We ran PET-OMat-S (machine-learned potential) on LaYCo (space group Immm) (uniaxial [100] strain of +1.6%) and found that its lowest optical phonon frequency at Γ (imaginary shown as negative) is 39.05 cm^-1.
When zinc-blende InP (space group F-43m) (-1.5% biaxial strain in the (110) plane) is calculated with TM, the volume is 24.9 Å³/atom. Measurements on unstrained InP (F-43m) find a volume of 25.27 Å³/atom (diffraction).
When Y₂Pt₂Ag (space group Immm) (lattice fixed to that of Y₂Pt₂Cu) is calculated with r2SCAN meta-GGA, the ρ(300 K) is 27.0 micro-ohm cm.
We ran r2SCAN meta-GGA on CsMg4P3 (space group P4/mmm) and found that its me* is 0.36 m_e.
When L21 VNi₂Ga is calculated with HSE12s, the calculated bandgap energy is 0.00 eV.
We ran r2SCAN meta-GGA on ordered ZnS₀.₈Se₀.₂ (space group Imm2) and found that its volume is 20.2 Å³/atom.
We ran SG4 on Be₂Cd₂Se₃Te (space group Pm) and found that its volume is 23.4 Å³/atom.
When CdZn₂S₃ (space group I-4m2) is calculated with PET-OMAD-S (machine-learned potential), the volume is 20.9 Å³/atom.
We ran HSE06 hybrid DFT on InGa₂AlAs₄ (space group Pmm2) (+0.8% (100) biaxial strain) and found that its calculated bandgap energy is 1.15 eV.
We ran r2SCAN meta-GGA on BaSrCdSb₂ (space group Cmc2₁) (remark: without LO-TO splitting) and found that its maximum zone-center phonon frequency (no LO-TO splitting) is 151 cm^-1.
We ran PET-OMat-S (machine-learned potential) on Nb3W5 (space group Im-3m) and found that its longitudinal wave velocity of the polycrystalline aggregate is 4.913 km/s, its polycrystalline transverse sound velocity is 2.369 km/s and its Debye temperature from elastic constants is 309.1 K.
We ran DFT-LDA on NaAg₃HfSe₄ (space group P-43m) and found that its enthalpy of formation is -0.64 eV/atom.